Within r2SCAN, NaAsS₂ (C2/c) is found to have a theoretical lowest direct band-gap energy E_dir of 1.687 eV. In experiments on NaAsS2 (P21/c), the band gap is 2.23 eV.
The (0001) surface of NbCo2Ni (R-3m) (12.3 Å film) was studied in PBEsol, where its surface energy per unit area equals 3.09 J m-2.
Within PBEsol, the lanthanum palladium telluride LaPd₆Te₂ (I4mm) is found to have a lowest zone-centre optic mode frequency (negative when imaginary) of 44.77 cm⁻¹.
Sr₄Pb₄S₄Te₃Se (R3m) was studied in WC, where its reciprocal of the direction-averaged inverse hole effective mass equals 0.481 mₑ.
Within WC, the (101) Zn₂GeTe₄ surface (I4̄2m) (5.3 Å thick film) is found to have a theoretical E_g of 1.34 eV.
the (001) RbSmC₂O₆ surface (C2/c) (13.3 Å thick film) was studied in PBEsol, where its mean nearest-neighbour distance equals 1.545 Å, its distance between the top and bottom atomic planes of the slab equals 11.94 Å and its closest atom–atom distance equals 1.271 Å.
Within r2SCAN, intermetallic Fe₃Pt₂Ni₃ (Pmmm) is found to have a density of electronic states g(E) within roughly 0.4 eV on either side of the Fermi level of 0.578 states/eV per atom, a spin polarization near the Fermi level of -54.04 % and a maximum spin magnetic moment on a single atom of 3.318 μB.
Within rev-vdW-DF2, a nanosheet of tantalum nickel sulfide TaNi₂S₃ (P2₁/m) (number of layers: 1) is found to have an electron work function of 5.53 eV.
Within r2SCAN, Pd incorporated on the Rh sublattice in intermetallic NbRhNi₂ (Pmmn) (on 1 of 8 sublattice sites) is found to have a density of electronic states g(E) within roughly 0.4 eV on either side of the Fermi level of 0.625 states/eV per atom.
Bi incorporated on the Se sublattice (4-fold site) in calcium yttrium selenide CaY₂Se₄ (Imma) (on 1 of 32 sublattice sites) was studied in PET-OMat-S (machine-learned potential), where its ΔE_sub equals 3.38 eV.
Within HSEsol, the (0001) intermetallic Ni₃Au₂In₂ surface (R3̄m) (13.3 Å thick film) is found to have a density of electronic states g(E) within roughly 0.2 eV on either side of the Fermi level of 0.370 states/eV per atom.
Within r2SCAN, As substituting for N (site 8 of 8) in YScN2 (R3m) (1 in 24) is found to have a ΔE_sub of 3.37 eV.
Within HSE06, the (101) surface of SrRh2Sn2 (I4/mmm) (4.1 Å film) is found to have an electron work function of 4.41 eV.
Within PBEsol, a neutral Pb-on-Ta antisite in K3Ta2PbO9 (P-3m1) (30-atom cell, from the pure elements) is found to have a defect formation energy of 9.99 eV.
Within r2SCAN, W substituting for Sn in stannite Cu2CdSnSe4 (I-42m) (1 in 4) is found to have a net spin magnetic moment per cell of 1.926 μB and a maximum spin magnetic moment on a single atom of 1.215 μB.
Within HSE06, Hg incorporated on the B sublattice in BaB₂VO₆ (R3̄) (on 1 of 8 sublattice sites) (remark: doubtful: it includes the strain energy of another functional's geometry) is found to have a ΔE_sub of 8.58 eV.
A neutral missing Na atom in sodium thallium bromide NaTl₃Br₄ (Cmmm) (relative to the pure elements, supercell of 32 atoms) was studied in PET-MAD-S 1.6 (machine-learned potential), where its defect formation energy equals 2.96 eV.
Within HSE06, Ba4PBiO (I4mm) (remark: doubtful: it includes the strain energy of another functional's geometry) is found to have a formation enthalpy of -1.59 eV atom⁻¹.
Within optB88-vdW, a neutral Hf vacancy in HfTi4C5 (I4/m) (40-atom cell) is found to have a density of electronic states g(E) within roughly 0.4 eV on either side of the Fermi level of 0.237 states/eV per atom.
intermetallic Pt₃Ag₂ (I4/mmm) was studied in PBEsol, where its density of electronic states g(E) within roughly 0.2 eV on either side of the Fermi level equals 1.110 states/eV per atom, its G_H equals 55.09 GPa, its aggregate Young's modulus Y (VRH) equals 151.3 GPa, its C11 equals 312.2 GPa, its C12 equals 124.5 GPa and its C13 equals 170.2 GPa.
Within PBEsol, the (010) surface of Mn2TiS4 (Cm) (8.0 Å film) (remark: doubtful) is found to have a magnetization M of 0.49 μB per atom.
intermetallic Y₃Ru₃Ga₈ (C2/m) was studied in r2SCAN+SOC, where its density of electronic states g(E) within roughly 0.4 eV on either side of the Fermi level equals 0.491 states/eV per atom.
A sheet of W2N3 (P63/mmc) (1 layer) was studied in HSE12s, where its electron work function equals 7.61 eV.
intermetallic U₂Ir₂Tl (P4/mbm) was studied in PBEsol+SOC, where its density of electronic states g(E) within roughly 0.4 eV on either side of the Fermi level equals 1.885 states/eV per atom, its maximum spin magnetic moment on a single atom equals 0.742 μB and its largest magnitude of the atomic orbital moment μ_L equals 1.096 μB.
Sn substituting for Sb (site 2 of 4) in Bi2Sb4Te9 (P3m1) (1 in 12) was studied in vdW-DF-C09, where its ΔE_sub equals -0.20 eV.
Within r2SCAN+D3(BJ), Br substituting for Se (site 5 of 5) in Ta2Pt2Se5Te3 (P3m1) (1 in 20) is found to have a ΔE_sub of 0.09 eV.
Within HSE06, VW3Co4Ge4 (Pm) is found to have a formation enthalpy of 0.10 eV atom⁻¹.
Within PBEsol, Pt incorporated on the Ag sublattice (6-fold site) in intermetallic YAg₅ (F4̄3m) (on 1 of 20 sublattice sites) is found to have a density of electronic states g(E) within roughly 0.4 eV on either side of the Fermi level of 0.467 states/eV per atom.
Within EAM (force field), intermetallic Ta₅WMo₆ (Immm) is found to have a volume per atom of 16.6 Å³/atom.
Within HISS+SOC, the (010) face of strontium lanthanum copper selenide SrLaCuSe₃ (P2₁/m) (4.1 Å thick film) is found to have an ionization potential of 5.91 eV.
Within r2SCAN, the (101) intermetallic Ta₂Al surface (I4/mcm) (17.8 Å thick film) is found to have a surface energy per unit area of 2.55 J m-2.
Within r2SCAN, Sr5Ge2Si (I4/mcm) is found to have a length of lattice vector a of 8.150 Å and a unit cell dimension c of 15.76 Å.